Formula & Symmetry & System & Theory & Remark & Result & measured \\
\hline
Ir2RuW & Cmcm & - & r2SCAN meta-GGA & - & density of electronic states g(E) within roughly 0.2 eV on either side of the Fermi level 0.386 states/eV per atom; arithmetic mean of the Voigt and Reuss shear moduli 223.6 GPa; Hill-averaged Young's modulus 558.4 GPa; polycrystalline Poisson's ratio ν (Hill average) 0.249; polycrystalline longitudinal sound velocity 5.860 km/s; transverse acoustic velocity vT in polycrystalline form 3.389 km/s & - \\
B7P2As3Sb2 & R3m & - & r2SCAN meta-GGA & - & electron effective mass 0.32 m_e & - \\
AgIrPt2 & Pmmm & - & WC & - & density of electronic states g(E) within roughly 0.2 eV on either side of the Fermi level 1.292 states/eV per atom; mean carrier speed at the Fermi energy 2.622 10⁵ m/s & - \\
GaIn2Sc3N6 & P-3m1 & - & PET-OMAD-S (machine-learned potential) & - & average volume per atom 11.3 Å^3/atom & - \\
Cd3SeSTe & C2221 & - & BEEF-vdW & - & electron effective mass 0.06 m_e & - \\
PtNb5 & C2/m & - & DFT (PBEsol) & - & average volume per atom 17.1 Å^3/atom & - \\
Ga5InP3Sb3 & P3m1 & - & r2SCAN meta-GGA & - & average volume per atom 25.4 Å^3/atom & - \\
scheelite-type CaMoO4 & I41/a & +0.5% biaxial strain in the (110) plane & vdW-DF-cx & - & calculated E_gap 3.58 eV & unstrained CaMoO4 (I41/a): band gap 3.87 eV (powder, optical band gap) \\
Sc2NbZn & P4/mmm & -3.6% biaxial strain in the (100) plane & PET-OMat-S (machine-learned potential) & without LO-TO splitting & maximum zone-center phonon frequency (no LO-TO splitting) 241 cm-1 & - \\
MgB2GeN4 & I-42m & under an applied pressure of 4 GPa & r2SCAN meta-GGA & - & a-axis length 3.991 Å; c-axis length 8.373 Å; density 4.348 g/cm3; average nearest-neighbor distance 1.704 Å; shortest bond length from B to its first coordination sphere 1.642 Å; maximum first-shell B–neighbour separation r_max 1.642 Å & - \\
Ni7Pt & Fm-3m & - & LDA (VWN) & - & density of electronic states g(E) within roughly 0.2 eV on either side of the Fermi level 1.685 states/eV per atom; DOS spin polarization near EF -74.16 %; largest on-site spin moment 0.772 μ_B & - \\
Ni3Ti2 & C2/m & - & SevenNet-l3i5 (machine-learned potential) & - & average volume per atom 12.8 Å^3/atom & - \\
SrSnO3 & Imma & +0.75% shear strain between [010] and [100] & DFT (PBEsol) & - & lowest optical phonon frequency at Γ (imaginary shown as negative) 78.68 cm-1; average high-frequency dielectric constant 4.470; static refractive index n(0) averaged over directions 2.114 & - \\
γ′-gallium(II) selenide & - & -4.5% equibiaxial strain in (0001) & SOGGA & - & calculated direct band gap 1.931 eV & unstrained GaSe (ε, P-6m2): smallest direct gap 2.03 eV (single crystal, optical absorption) \\
Mg3CaGe8 & R-3m & - & DFT (PBEsol) & - & E_f -0.18 eV atom⁻¹ & - \\
AuCaP & P63/mmc & - & DFT (PBEsol) & - & average volume per atom 20.3 Å^3/atom & volume 20.47 Å³/atom (diffraction) \\
Ti2Hf & P-6m2 & - & DFT (PBEsol) & - & ρλ perpendicular to the c-axis 11.76 10⁻¹⁶ Ω m²; ρλ figure of merit for c-axis transport 11.89 10⁻¹⁶ Ω m² & - \\
InV3 & Pm-3n & under an applied pressure of 6 GPa & SG4 & - & lowest optical phonon frequency at Γ (imaginary shown as negative) 87.26 cm-1 & - \\
BaRhGe3 & I4mm & - & MACE-MPA-0 (machine-learned potential) & - & E_f -0.56 eV atom⁻¹ & - \\
Ge4Sn & C2/m & - & r²SCAN+rVV10 & doubtful: it includes the strain energy of another functional's geometry & E_f 0.03 eV atom⁻¹ & - \\
GaRh2Si2 & C2/m & - & r2SCAN meta-GGA & - & a-axis length 7.136 Å; unit-cell parameter b 4.121 Å; c-axis length 4.948 Å; density 7.570 g/cm3; average nearest-neighbor distance 2.396 Å; average bond length from Ga to its 6 closest atoms 2.526 Å & - \\
ZnCd2MgSO3 & Pm & [010] axis strained uniaxially by -0.8% & SevenNet-0 (machine-learned potential) & - & average volume per atom 16.4 Å^3/atom & - \\
hexagonal yttrium disilicide & - & - & r2SCAN meta-GGA & - & lowest optical phonon frequency at Γ (imaginary shown as negative) 130.1 cm-1 & - \\
rutile-type iridium dioxide & - & [001] axis strained uniaxially by +3% & MS-B86bl & - & density of electronic states g(E) within roughly 0.2 eV on either side of the Fermi level 0.493 states/eV per atom; elastic strain energy 15.18 meV atom⁻¹; longitudinal stress in uniaxial tension (+) or compression (−) 15.34 GPa & - \\
GaHg2AgTe4 & I-42m & - & BEEF-vdW & - & lowest optical phonon frequency at Γ (imaginary shown as negative) 16.93 cm-1 & - \\
SrZrF6 & P312 & - & DFT (PBEsol) & - & E_f -3.83 eV atom⁻¹ & - \\
PdMoHf2 & P4/mmm & - & HISS & without LO-TO splitting & maximum zone-center phonon frequency (no LO-TO splitting) 219 cm-1 & - \\
Zr3SSe5 & P3m1 & +1% equibiaxial strain in (0001) & DFT-LDA & - & average volume per atom 23.6 Å^3/atom & - \\
SrPdCu4 & P-6m2 & - & r²SCAN+SOC & - & density of electronic states g(E) within roughly 0.2 eV on either side of the Fermi level 0.281 states/eV per atom & - \\
Lu3N2 & R-3m & - & r2SCAN meta-GGA & - & density 11.10 g/cm3; average nearest-neighbor distance 2.327 Å; a-axis length 3.369 Å; c-axis length 25.23 Å; average distance from the Lu site to its first coordination shell 2.353 Å & - \\
Zn2GeSiSb4 & I-4 & - & r²SCAN+D3(BJ) & - & average volume per atom 27.5 Å^3/atom & - \\
ZrRhSb & F-43m & +1.5% biaxial strain in the (110) plane, other dimensions held & r2SCAN meta-GGA & - & calculated direct band gap 2.067 eV & - \\